{"formula": "(001)-oriented silver pertechnetate surface", "sg": "I4_1/a", "case": "slab thickness = 11.1 Å", "xc": "WC", "ionisation energy [eV]": 6.76}
{"formula": "CGeSi9Sn", "sg": "Cm", "xc": "r2SCAN+rVV10", "remark": "doubtful: it includes the strain energy of another functional's geometry", "formation energy per atom [eV per atom]": 0.23}
{"formula": "GaIn3SSe3", "sg": "P3m1", "case": "Si-for-Ga substitution, 1 in every 4 substituted", "xc": "r2SCAN+D3(BJ)", "a [Å]": 3.927, "c-axis lattice parameter [Å]": 16.51, "avg. dopant–NN distance (4 neighbors) [Å]": 2.439, "relative change in volume per atom [%]": 0.010}
{"formula": "CuScSi", "sg": "P-62m", "xc": "PBEsol", "atomic volume [Å3/atom]": 15.0}
{"formula": "AlGa3N4", "sg": "P-43m", "xc": "PBE", "⟨ε_∞⟩": 5.603}
{"formula": "(010)-oriented In2Ni3Sb2 surface", "sg": "Cm", "case": "slab thickness = 6.1 Å", "xc": "PBE", "average distance from each atom to its closest neighbor [Å]": 2.567, "slab thickness between the outermost nuclei [Å]": 4.794, "closest atom–atom distance [Å]": 2.500}
{"formula": "alpha-titanium", "sg": "P6_3/mmc", "xc": "EAM (force field)", "atomic volume [Å3/atom]": 17.9, "experiment": "volume 17.66 Å³/atom (diffraction)"}
{"formula": "GaAl2N3", "sg": "Cmc21", "case": "neutral N-on-Al antisite (site 2 of 2), 24-atom cell", "xc": "PBE+D3(BJ)", "total spin moment m_s of the cell [Bohr magnetons]": 0.000, "largest on-site spin moment [Bohr magnetons]": 0.000}
{"formula": "(110)-oriented gallium(III) phosphide surface", "case": "slab thickness = 11.6 Å", "xc": "HSE06@PBE", "electron affinity (EA) [eV]": 4.00, "experiment": "electron affinity 3.45 eV (single crystal, (110) face, cleaved surface, approximate preliminary value, photoemission)"}
{"formula": "MoSeTe", "case": "neutral Te vacancy (site 2 of 2) in a sheet, 36-atom supercell, referenced to the pure elements", "xc": "PET-OMAD-S (machine-learned potential)", "ΔE_f [eV]": 1.85}
{"formula": "Ge2O4S2Sn", "sg": "P1", "xc": "r²SCAN", "average distance between S and its 2 nearest neighbours [Å]": 2.295}
{"formula": "Mg2PBr", "sg": "R3m", "case": "(11-20) surface, 16.9 Å film", "xc": "LDA", "electron affinity (EA) [eV]": 4.56}